First-principles data

Compound, Space group, Case, Method, Result, expt.
simple cubic Si, -, -, PBE+D3, volume 16 Å³/atom, "Si (Fd-3m): volume 20.02 Å³/atom (300 K, diffraction)"
ordered InSb0.5As0.5, Cm, "ordered, space group R3m", DFT (PBEsol), energy relative to the Cm order 12.55 meV/atom, -
intermetallic ScY6Li, P-6m2, -, DFT (PBE), bulk modulus 38 GPa, -
GaB3N2As2, P3m1, -, rev-vdW-DF2, energy of formation 0.5 eV/atom, -